## cubic perovskite CsVF3
PBEsol+D3(BJ)-ATM results
remark: doubtful
effective mass of electrons: 1.54 m0

## MoCu2Al [P6_3/mmc]
LDA (VWN) results
mean density of states in a window of roughly ±0.2 eV centred on E_F: 1.144 states/eV per atom
electron spin polarization in an energy window around E_F: 2.98 %
maximum spin magnetic moment on a single atom: 0.099 μB

## AlAg2InO4 [P-3m1]
DFT-r2SCAN results
volume per atom: 12.8 Å³/atom

## Al5N2Sb3 [Imm2]
DFT-r2SCAN results
remark: doubtful: two programs disagree under PBEsol
avg. NN distance r_NN: 2.153 Å
a-axis length: 3.772 Å
unit-cell parameter b: 19.20 Å
c-axis lattice parameter: 5.426 Å
avg. NN distance at the Sb site (4 neighbors): 2.638 Å

## barium fluosilicate [Fm-3m]
DFT-HSE06 results
calculated bandgap: 9.07 eV

## MoPd4 [I4/m], (001) biaxial strain, ε = +1%
DFT-r2SCAN results
mean density of states in a window of roughly ±0.2 eV centred on E_F: 0.782 states/eV per atom
strain energy: 2.046 meV atom⁻¹
average of the two in-plane principal stresses (tension taken as positive): 2.143 GPa

## WTiSe3Te [P3m1], -4.5% biaxial strain in the (0001) plane
DFT (LDA) results
mean density of states in a window of roughly ±0.4 eV centred on E_F: 0.456 states/eV per atom

## SnAs4Se7 [P-3m1]
rVV10 results
elastic modulus C44: 28.40 GPa
Poisson's ratio (Voigt–Reuss–Hill average): 0.247

## Pt3Sn4 [C2/m]
AM05 results
mean density of states in a window of roughly ±0.4 eV centred on E_F: 0.345 states/eV per atom

## NbW2C2N [Amm2]
DFT-r2SCAN results
a-axis length: 2.846 Å
unit-cell parameter b: 8.795 Å
c-axis lattice parameter: 5.078 Å
ρ: 13.03 g cm⁻³
avg. NN distance r_NN: 2.201 Å

## SrScPt2Ga2 [P-3m1]
DFT-r2SCAN results
volume per atom: 20.7 Å³/atom

## Mg2Sc2N2SO [I4/mmm]
r2SCAN+D3(BJ)-ATM results
volume per atom: 12.2 Å³/atom

## Ag4Zn2Si2Se3S5 [P1]
mTASK results
calculated direct gap E_g,dir: 3.156 eV

## stannous selenide [P6_3mc]
r2SCAN+rVV10 results
volume per atom: 28.8 Å³/atom
experiment: SnSe (Fm-3m): volume 27.27 Å³/atom (diffraction)

## PtCu2 [P-62m], constrained to the NiCu2 lattice
DFT-PBEsol results
mean density of states in a window of roughly ±0.2 eV centred on E_F: 0.455 states/eV per atom

## MgRuGa [Pmmm]
DFT-PBEsol results
mean density of states in a window of roughly ±0.2 eV centred on E_F: 0.609 states/eV per atom
average electron speed at the Fermi level: 4.422 10⁵ m/s

## LaSeCl [F-43m]
PBEsol+SOC results
calculated bandgap: 2.97 eV

## Cd2Pb2SeS3 [C2]
DFT-PBEsol results
ε_s: 70.8

## HgMg4STe4 [R3m]
DFT-r2SCAN results
remark: without LO-TO splitting
highest Γ-point phonon frequency: 361 cm^-1

## InBiS2 [P2/c]
DFT-HSE06 results
remark: doubtful: it includes the strain energy of another functional's geometry
E_f: -0.46 eV per atom

## SrCr2Sb2 [P-3m1]
PET-OMat-S (machine-learned potential) results
elastic modulus C44: 23.98 GPa
Poisson's ratio (Voigt–Reuss–Hill average): 0.331
polycrystalline longitudinal elastic wave velocity v_l: 3.583 km/s
polycrystalline shear wave velocity: 1.802 km/s
Debye temperature Θ_D from the average sound velocity: 197.6 K

## HfAgIn [P63/mmc]
DFT-r2SCAN results
volume per atom: 20.0 Å³/atom

## HfThCl8 [I-4m2]
r2SCAN+SOC results
effective mass of electrons: 1.98 m0

## La2Sc4In3Ga3 [I4/mmm]
DFT (LDA) results
mean density of states in a window of roughly ±0.4 eV centred on E_F: 0.704 states/eV per atom